First-principles data

[SOGGA11] V2AgCu (P4mm): volume = 15 Å^3/atom
[optB88-vdW] NPSc2 (P4/mmm, No. 123), P = 4.5 GPa: volume = 15 Å^3/atom
[DFT-LDA] ordered Hg0.5Zn0.5PbBi2 (I-4, No. 82): volume = 35 Å^3/atom
[r2SCAN+D3(BJ)] O4SnSr2 (Cmce, No. 64), P = 10 GPa: volume = 14 Å^3/atom
[r2SCAN meta-GGA] Al6PAs3Sb2 (P-4m2): volume = 25 Å^3/atom
[GGA-PBEsol] ordered Ba0.5Sr0.5MgSi0.75Ge0.25 (I4mm, No. 107): volume = 26 Å^3/atom
[SevenNet-l3i5 (machine-learned potential)] PbCd5Se6 (C2/m): volume = 25 Å^3/atom
[HISS] CoCuSn2 (P-3m1): volume = 17 Å^3/atom
[TM] CoAsS (Pmn21): volume = 14 Å^3/atom; vs expt.: CoAsS (Pca21): volume = 14.51 Å³/atom (diffraction)
[GFN1-xTB (tight binding)] B4P3Sb (P3m1), +0.5% uniaxial strain along [1-100]: volume = 13 Å^3/atom
[GGA-PBEsol] CaZnO2 (P-4m2): volume = 13 Å^3/atom
[SevenNet-l3i5 (machine-learned potential)] CaAl2Si2O8 (P-3): volume = 13 Å^3/atom; vs expt.: CaAl2Si2O8 (P-1): volume = 12.85 Å³/atom (diffraction)
[DFT-LDA] Pd2SbSc (I4/mmm, No. 139): volume = 17 Å^3/atom
[HSE06 hybrid DFT] Cu3Au-type Ir3Nb, (001) biaxial strain, ε = +1.5%: volume = 15 Å^3/atom; vs expt.: unstrained Ir3Nb (Pm-3m): volume = 14.75 Å³/atom (diffraction)
[PET-OMat-S (machine-learned potential)] TiPSe (Immm): volume = 17 Å^3/atom
[GGA-PBEsol] CdO (F-43m, No. 216): volume = 16 Å^3/atom; vs expt.: CdO (Fm-3m): volume = 12.94 Å³/atom (diffraction)
[MS-PBEl] Al2GaN3 (P3m1, No. 156): volume = 11 Å^3/atom
[DFT-LDA] AuCa4Zn (P4/mmm, No. 123): volume = 27 Å^3/atom
[AM05] GaOSc3 (Pmmm, No. 47): volume = 16 Å^3/atom
[GGA-PBEsol] BiLaLi2Se4 (P2/m, No. 10): volume = 24 Å^3/atom
[GGA-PBEsol] Be2CdS2Se (Imm2, No. 44), under uniaxial strain of +1.6% in the [100] direction: volume = 18 Å^3/atom
[HSE06+D3(BJ)] Br4O4Sc3V (Fmm2, No. 42), P = 3 GPa: volume = 18 Å^3/atom
[HSE06 hybrid DFT] Nb3Ta2Zr (P4/mmm, No. 123): volume = 19 Å^3/atom
[rVV10] Cr3Ta4 (P6/mmm, No. 191): volume = 16 Å^3/atom